DFT results

Within MACE-MPA-0 (machine-learned potential), tetragonal RuNiCu3Al5 (P4mm) is found to have a volume of 13.0 Å³/atom.

monoclinic In4AlN3P2 (Cm) was studied in PET-OMAD-S (machine-learned potential), where its volume equals 17.6 Å³/atom.

Within CHGNet 0.3.0+D3(BJ) (machine-learned potential), rhombohedral Sc3Y2Ga2N7 (R3m) (at 3 GPa) is found to have a volume of 11.5 Å³/atom.

Within N12, PbCd3S3Se (R3m) (at 2 GPa) is found to have a volume of 26.9 Å³/atom.

rhombohedral Ga2AlB2As5 (R3m) (R3m order with 20% unlike pairs) was studied in DFT-PBEsol, where its volume equals 19.0 Å³/atom.

Within DFT-HSE06, AlAsSSe3 (P1) is found to have a volume of 27.6 Å³/atom.

TiSn2NbSe8 (P3m1) was studied in r²SCAN+rVV10, where its volume equals 24.3 Å³/atom.

Within DFT-HSE06, tetragonal ordered Cd0.2Zn0.8O (I4/mmm) is found to have a volume of 10.6 Å³/atom.

Within PET-OMat-S (machine-learned potential), monoclinic Ti7Fe4Co2 (C2/m) (at 12 GPa) is found to have a volume of 12.7 Å³/atom.

MgTiF6 (R-3) was studied in vdW-DF3-opt1, where its volume equals 12.7 Å³/atom.

Within DFT-HSE06, MgCu2-type NpNi2 is found to have a volume of 15.1 Å³/atom. In experiments on it, the volume is 14.90 Å³/atom (diffraction).

Within DFT (LDA), triclinic C10H8N2S (P-1) is found to have a volume of 9.1 Å³/atom. When it is measured, the volume is 10.49 Å³/atom (120 K, diffraction).

Within DFT-r2SCAN, rhombohedral K5AuAs2 (R-3m) is found to have a volume of 31.9 Å³/atom. Experiment gives K5AuAs2 (P63/mmc) a volume of 34.15 Å³/atom (diffraction).

Mo2ZnO4 (Fd-3m) (+0.75% uniaxial strain along [110]) was studied in DFT-r2SCAN, where its volume equals 11.1 Å³/atom.

alpha-oxygen (C2/m) (at 1.5 GPa) was studied in r²SCAN+D3(BJ), where its volume equals 14.7 Å³/atom.

Within WC, cubic MgZrPdZn (F-43m) is found to have a volume of 17.0 Å³/atom.

hexagonal Hf2ScN (P6_3/mmc) (+1.5% biaxial strain in the (10-10) plane) was studied in DFT-r2SCAN, where its volume equals 18.0 Å³/atom.

Within AM05, tetragonal LaPdMnGe2 (I-4m2) (spins parallel) is found to have a volume of 18.8 Å³/atom.

Within PET-OMat-S+D3(BJ) (machine-learned potential), triclinic In5SnSb2AsTe (P1) (+1% biaxial strain in the (001) plane) is found to have a volume of 34.5 Å³/atom.

tetragonal Ca3Ag2Ga (P4/mmm) (-1% biaxial strain in the (100) plane) was studied in DFT-PBEsol, where its volume equals 23.6 Å³/atom.

tetragonal Li2TlICl2 (I-42m) was studied in DFT-r2SCAN, where its volume equals 27.0 Å³/atom.

cubic CuCr5Se8 (F-43m) (-1.2% biaxial strain in the (001) plane) was studied in DFT-PBEsol, where its volume equals 19.5 Å³/atom.

Within DFT-HSE06, tetragonal ordered BeS0.5Se0.5 (I-42d) (-2% biaxial strain in the (100) plane) is found to have a volume of 15.2 Å³/atom.

trigonal GaAl6BN8 (P3m1) was studied in DFT-PBEsol, where its volume equals 10.0 Å³/atom.

Within DFT-PBEsol, tetragonal ZrNi2In5 (I4/mmm) is found to have a volume of 18.3 Å³/atom.

Within DFT-r2SCAN, GaN4 (C2/m) is found to have a volume of 9.5 Å³/atom.

Ca2YFe3O8 (P4/mmm) was studied in DFT-r2SCAN, where its volume equals 12.2 Å³/atom.

tetragonal CsCuCoS2 (I-4m2) (+4.5% uniaxial strain along [001]) was studied in MACE-MPA-0 (machine-learned potential), where its volume equals 22.0 Å³/atom.

Within PET-MAD-S 1.6 (machine-learned potential), tetragonal NaLiRaSnSe4 (I-4) (-0.8% biaxial strain in the (001) plane) is found to have a volume of 29.7 Å³/atom.

Within r²SCAN+rVV10, 1T-platinum(IV) selenide is found to have a volume of 21.2 Å³/atom. When PtSe2 (P-3m1) is measured, the volume is 20.18 Å³/atom (diffraction).

Within PET-OMat-S (machine-learned potential), U2Mn (P6/mmm) is found to have a volume of 16.5 Å³/atom.

trigonal AlPGeS (P3m1) was studied in HSE06+D3, where its volume equals 22.2 Å³/atom.